Calculated properties

According to LDA, Pb1 Pd3 (R-3m) has a density of states within about 0.4 eV of the Fermi level of 0.435 states/eV per atom.
According to SOGGA, a Sr(Ca) center in Ca1 Co3 Ga2 (P6/mmm) (substitution level 1/6) (remark: doubtful: it includes the strain energy of another functional's geometry) has a substitution energy of 0.49 eV.
According to PET-OMAD-S (machine-learned potential), a (010)-oriented surface of Mg2 Rh1 (Cmcm) (13.6 Å thick layer) has a surface energy of 1.22 J/m².
When I2 Sn1 (C2/m) is measured, the ionisation energy is 5.64 eV (film, UPS). According to rVV10, a sheet of I2 Sn1 (C2/m) (1L) has an ionization potential of 6.06 eV.
At the LDA level, Ba4 Mg3 (I4/mmm) shows a density of states within about 0.2 eV of the Fermi level of 0.766 states/eV per atom.
According to PET-MAD-S 1.6 (machine-learned potential), a neutral Va(Mo) center (site 3 of 3) in Mo5 V2 W5 (C2/m) (36-atom cell, μi = μi(pure element)) has a formation energy of 3.26 eV.
At the HSE06 level, Lu substituting for Ba (6-fold site) in palmierite-type Ba3Nb2O8 (R-3m) (1 in 12) shows a calculated widest gap near the Fermi level of 5.567 eV and a calculated gap between filled and empty levels of 0.000 eV.
At the PET-OMat-S+D3(BJ) (machine-learned potential) level, Mo2Se3Te (C2/m) shows a bulk modulus of 54 GPa.